DFT results

Task: estimate the DFT-r2SCAN result for Y2Ag2Se3S in Cm (at 2 GPa).
Answer: a 14.90 Å, b-axis lattice constant 4.124 Å, lattice constant c 7.029 Å, ρ_calc 5.636 g/cm^3, avg. NN distance rNN 2.618 Å and shortest Y nearest-neighbour distance 2.740 Å

Task: estimate the r²SCAN+D3(BJ) result for BrClLuS2Sc in Pmm2, orthorhombic.
Answer: a 3.798 Å, b-axis lattice constant 5.175 Å, lattice constant c 7.738 Å, ρ_calc 4.361 g/cm^3 and avg. NN distance rNN 2.596 Å

Q: What does r²SCAN+D3(BJ) give for H2HfSe2 in C2/m, monoclinic?
A: The a is 6.499 Å, the b-axis lattice constant is 3.759 Å, the lattice constant c is 8.675 Å, the ρ_calc is 5.305 g/cm^3, the avg. NN distance rNN is 1.899 Å and the Se–neighbour distance averaged over the 4 closest atoms is 2.785 Å.

Task: estimate the DFT-r2SCAN result for BaMnN3 in Cmcm, orthorhombic.
Answer: a 4.163 Å, b-axis lattice constant 12.46 Å, lattice constant c 5.645 Å, ρ_calc 5.312 g/cm^3 and avg. NN distance rNN 1.778 Å

Task: estimate the DFT-HSE06 result for C3GeSi4 in I-42m, tetragonal (uniaxial strain ∥ [110]: -0.5%).
Answer: a 4.645 Å, lattice constant c 9.214 Å, ρ_calc 3.692 g/cm^3, avg. NN distance rNN 1.960 Å, shortest Si nearest-neighbour distance 1.906 Å and maximum distance from Si to its first-shell neighbors 1.961 Å

Q: What does DFT-r2SCAN give for LiC2HO2 in P-1, triclinic (uniaxial strain ∥ [100]: +3%)?
A: The a is 3.425 Å, the b-axis lattice constant is 4.917 Å, the lattice constant c is 7.375 Å, the ρ_calc is 1.792 g/cm^3, the avg. NN distance rNN is 1.315 Å and the shortest Li nearest-neighbour distance is 1.933 Å.
In the lab, LiC2HO2 (P-1) shows a = 3.339, b = 4.93, c = 7.474 Å (120 K, X-ray diffraction, on the paper's own axes).

Q: What does DFT-r2SCAN give for CdCs2F6Na in Fm-3m, cubic?
A: The a is 8.917 Å, the ρ_calc is 4.826 g/cm^3, the avg. NN distance rNN is 2.365 Å, the shortest Cs nearest-neighbour distance is 3.154 Å and the maximum distance from Cs to its first-shell neighbors is 3.154 Å.

Task: estimate the DFT-r2SCAN result for La3Sn2Zn2 in Immm, orthorhombic.
Answer: a 4.474 Å, b-axis lattice constant 4.632 Å, lattice constant c 19.38 Å, ρ_calc 6.491 g/cm^3, avg. NN distance rNN 2.888 Å and Zn–neighbour distance averaged over the 3 closest atoms 2.607 Å